Simulation summary

TiSiO4 (Pnc2) by r2SCAN => calculated lowest direct bandgap 3.067 eV
SrTiO3 (R3m), under biaxial strain of +1.5% in the (11-20) plane by GW (G0W0@PBE) (remark: doubtful: the cells may differ in a second way, such as a distortion that only some of them made, so their differences needn't come from the stated change) => calculated lowest direct bandgap 4.357 eV; vs measured: unstrained SrTiO3 (cubic perovskite, Pm-3m): smallest direct gap = 3.77 eV (single crystal, 300 K, spectroscopic ellipsometry)